Computed values

When YNbO₄ [P2₁, No. 4] is calculated with PBE0@PBE, the computed smallest direct gap is 5.579 eV. In experiments on YNbO4 (monoclinic fergusonite, C2/c), the band gap is 4.55 eV (powder, UV-vis diffuse reflectance).